Computed values

[r2SCAN] monoclinic ordered YSn₀.₇₅Si₁.₂₅ (C2): volume = 23.0 Å³/atom
[PBEsol] monoclinic ordered NiGe₀.₄Si₀.₆ (P2/m): volume = 12.0 Å³/atom
[MACE-MPA-0+D3(BJ) (machine-learned potential)] rhombohedral Bi₃SbS₂Te₄ (R3m), biaxially strained by -2.4% in the (0001) plane: volume = 29.9 Å³/atom
[PBEsol] rhombohedral NaScTe₂ (R-3m): elastic Debye temperature = 227.8 K
[r2SCAN+rVV10] monoclinic FeNb₂Se₆ (C2/m): volume = 22.0 Å³/atom
[PBEsol] InSb (Cmcm), -1% biaxial strain in the (100) plane: volume = 26.5 Å³/atom; vs observed: unstrained InSb (F-43m): volume 33.85 Å³/atom (diffraction)
[r2SCAN] tetragonal U₂OsC₂ (I4/mmm), +3.6% biaxial (001) strain at constant perpendicular cell length: net magnetic moment = 0.43 μB/atom
[PET-OMat-S (machine-learned potential)] cubic LaOs₄As₁₂ (Im-3), -1.6% axial strain in the [111] direction: energy relative to the unstrained cell = 2.931 meV/atom, uniaxial stress, positive in tension = -3.176 GPa
[r2SCAN] orthorhombic Nb₃MoN₃ (Immm): lattice constant a = 4.368 Å, lattice constant b = 4.373 Å, lattice constant c = 8.509 Å, density = 8.514 g/cm³, mean distance to the nearest neighbour = 2.149 Å
[r2SCAN] tetragonal ScRuZn₅ (P4/mmm): volume = 16.6 Å³/atom
[PBEsol] beta-molybdenum monoboride, +1% biaxial (100) strain at constant perpendicular cell length: density of states within about 0.2 eV of the Fermi level = 0.463 states/eV per atom, mean Fermi velocity = 5.644 10⁵ m/s, energy relative to the unstrained cell = 4.816 meV/atom, mean in-plane stress, positive in tension = 7.383 GPa
[PBEsol] Heusler Co₂MnGa (Fm-3m): lattice constant a = 5.633 Å, density = 9.013 g/cm³, mean distance to the nearest neighbour = 2.439 Å, shortest distance from Ga to its first shell of neighbours = 2.439 Å, longest distance from Ga to its first shell of neighbours = 2.439 Å; vs observed: a = 5.77 Å (L21 full Heusler, 300 K, powder XRD)